DFT results

matlockite-type BiOI / rev-vdW-DF2 / lattice constant a: 4.014 Å / lattice constant c: 9.212 Å / density: 7.873 g/cm³ / mean distance to the nearest neighbour: 2.699 Å / mean spacing of the layers: 9.212 Å; vs measured: a = 3.99, c = 9.14 Å (PbFCl type), density 7.922 g/cm³ (tetragonal, 298 K)
(001)-oriented rock-salt KCl surface [Fm-3m], 15.6 Å thick film / AM05 (remark: doubtful) / electron affinity: 2.5 eV; vs measured: KCl (Fm-3m): electron affinity 0.6 eV (published photoelectric threshold minus luminescence-excitation gap)
(001)-oriented rock-salt PbSe surface [Fm-3m], 9.3 Å thick film / WC / electron affinity: 3.7 eV; vs measured: PbSe (Fm-3m): electron affinity 4.2 eV
(001)-oriented InI surface [Cmcm], 4.7 Å thick film / DFT-LDA / ionization energy: 5.6 eV